[PET-OMat-S (machine-learned potential)] CuAgCdGeS3Se in P1, triclinic: bulk modulus = 58 GPa
[MACE-MPA-0+D3(BJ) (machine-learned potential)] C2BiO3 in C2/m, -0.8% biaxial strain in the (100) plane: lowest optical phonon at the zone centre (negative if imaginary) = 50.11 cm⁻¹
[r2SCAN] Mn3Ge in I4/mmm, tetragonal (remark: not the ground state; doubtful: it relaxed to a cell whose proportions differ from the given one's by over 8%): density of states within about 0.2 eV of the Fermi level = 0.666 states/eV per atom, mean Fermi velocity = 3.751 10⁵ m/s, spin polarisation near the Fermi level = -36.70 %, largest spin moment on one atom = 3.551 μB [lab value: ordered moment = 1.7 μB (D0_22, for Mn, 298 K, composition Mn3.4Ge, site II, alternative solution)]
[r2SCAN] RuB2-type OsB2: resistivity at 300 K = 25.6 μΩ cm [lab value: resistivity = 36 μΩ cm (orthorhombic, ceramic, 300 K, four-probe ac resistivity)]
[LDA] Ta2AlCo5 in C222, orthorhombic: net moment = 0.20 μB per atom
[PET-OMat-S+D3(BJ) (machine-learned potential)] SrRuZnH6 in R3m: lowest optical phonon at the zone centre (negative if imaginary) = 107.7 cm⁻¹
[vdW-DF3-opt2] L12 Pt3Ag (remark: doubtful): density of states within about 0.2 eV of the Fermi level = 0.936 states/eV per atom
[PBEsol] La2Ag4ZnIn3 in Amm2, orthorhombic, +4.5% shear strain between [100] and [010] (remark: without LO-TO splitting): top optical phonon = 229 cm⁻¹
[PBEsol] IrB in Cmcm, orthorhombic: density of states within about 0.2 eV of the Fermi level = 0.119 states/eV per atom, Drude plasma energy (mean over directions) = 3.630 eV, resistivity times mean free path, ρλ (mean over directions) = 28.63 10⁻¹⁶ Ω m², energy relative to the P4/nmm structure = -5.16 meV/atom
[PBEsol] Cs2PtH4 in I4/mmm, tetragonal: static permittivity = 6.3
[HSE06] SrAl2Te2Se2 in Pnc2, orthorhombic (remark: doubtful: it includes the strain energy of another functional's geometry): energy of mixing from SrAl2Te4 and SrAl2Se4 in the P4/nbm structure = 20.19 meV/atom
[PET-OMat-S (machine-learned potential)] Sn4Te3Se in C2: energy of formation = -0.20 eV per atom